Simulation summary

Ba3WO6 (space group Fm-3m) (under 5 GPa) was studied in PBEsol, where its volume equals 16.3 Å³/atom.
Within optB86b-vdW, Rh6Pt (space group C2/m) is found to have a DOS within ~0.2 eV of E_F of 1.426 states/eV per atom.
PtF4 (space group I41md) (+0.75% [110] uniaxial strain) was studied in PBEsol (remark: doubtful: the cell may not be fully relaxed), where its min. F–1NN distance equals 1.867 Å, its longest F–X distance (X = first-shell neighbor) equals 2.040 Å and its average transverse strain equals -0.354 %.
Within r2SCAN, Ta4Ru5Ag (space group C2/m) is found to have a first-shell ⟨d⟩ at the Ta site of 2.835 Å.
Within PBEsol, CaAl2P2 (space group P63/mmc) is found to have a single-crystal elastic constant C33 of 132.0 GPa, a single-crystal elastic constant C44 of 41.47 GPa, a Voigt-Reuss-Hill Poisson ratio ν_VRH of 0.231, a longitudinal wave speed c_L in a polycrystal of 7.364 km/s, an aggregate shear-wave velocity V_S of 4.357 km/s and a Θ_D (elastic) of 520.9 K.
Within TPSS, In3GaAl2As6 (space group Cm) ((001) in-plane biaxial strain of +2.4%) is found to have a computed minimum vertical band gap of 0.222 eV.
Ba2CuSi2O7 (space group P-421m) (under 6 GPa) was studied in r2SCAN, where its magnetization M equals 0.08 μB/atom.
Within SevenNet-0 (machine-learned potential), Pb5Mg2Se2Te5 (space group R3m) ((0001) in-plane biaxial strain of +1%) is found to have an energy difference ΔE with respect to the unstrained lattice of 1.031 meV per atom and a ⟨σ_∥⟩ (tension positive) of 0.525 GPa.
Li2Tl2SiS6 (space group Cc) was studied in HSE06, where its electron effective mass m* equals 0.37 m₀.
Sc4Mn4PbSi3 (space group I4mm) (spins alternating (101) planes) was studied in r2SCAN, where its computed electronic band gap equals 0.00 eV.
Within mBEEF, PuAl3 (space group Pm-3m) ((001) in-plane biaxial strain of +4.5%) is found to have a DOS within ~0.4 eV of E_F of 1.044 states/eV per atom, a highest spin moment of any atom of 5.457 μB, an energy difference ΔE with respect to the unstrained lattice of 37.77 meV per atom and a ⟨σ_∥⟩ (tension positive) of 6.513 GPa.
Ti4FeAu3 (space group P4/mmm) ((110) in-plane biaxial strain of +0.75%) was studied in r2SCAN, where its volume equals 15.9 Å³/atom.
VCu3 (space group Fm-3m) was studied in N12, where its lowest ω_opt(Γ) (< 0 if imaginary) equals 182.4 cm-1.
KBiF6 (space group R-3) was studied in PBEsol, where its volume equals 16.2 Å³/atom. In experiments on KBiF6 (P-4c2), the volume is 17.33 Å³/atom (diffraction).
CoAu4Cu3 (space group P3m1) was studied in PET-OMat-S (machine-learned potential), where its ΔH_f equals 0.10 eV/atom.
Zr3TaCr8 (space group R3m) was studied in r2SCAN, where its length of lattice vector a equals 4.985 Å, its unit-cell parameter c equals 24.45 Å, its mass density equals 8.242 g/cm³ and its average nearest-neighbor distance ⟨d_NN⟩ equals 2.620 Å.
Within PBEsol, Zr4Fe2Pt2SbAs3 (space group C2) ((100) in-plane biaxial strain of -1.5%) (remark: doubtful) is found to have an electron effective mass m* of 0.60 m₀.
Within GW (G0W0@PBE), HgGaBr4 (space group P-1) (+4.5% biaxial strain in the (001) plane) is found to have a computed minimum vertical band gap of 4.274 eV.
TiFeSe2F2 (space group Pm) was studied in rev-vdW-DF2, where its ΔH_f equals -1.55 eV/atom.
Within HSE06, CdFeC2O6 (space group R-3) (opposite spins on successive (10-11) layers) (remark: doubtful: it includes the strain energy of another functional's geometry) is found to have a relative energy vs. the run started from ferromagnetic order of -101.9 meV per Fe atom.
Mg3HfSe2Br6 (space group P21/c) was studied in PBEsol, where its harmonic average of the effective mass of holes over crystal directions equals 1.156 m₀.
MnNF (space group Pmn21) was studied in LDA, where its DOS within ~0.2 eV of E_F equals 0.514 states/eV per atom and its highest spin moment of any atom equals 1.826 μB.
Within LDA, Cd2Hg2Se3S (space group Pm) (remark: doubtful: it includes the strain energy of another functional's geometry) is found to have a ΔH_f of -0.38 eV/atom.
Within MS-PBEl, Mg4CdSnS6 (space group P2/m) (remark: doubtful: it includes the strain energy of another functional's geometry) is found to have a ΔH_f of -1.06 eV/atom.